crystal	functional	calculated VBM–CBM gap [eV]	lab value
rutile ruthenium dioxide	DFT-HSE06	0.00	band gap 0 eV (a metal, no gap)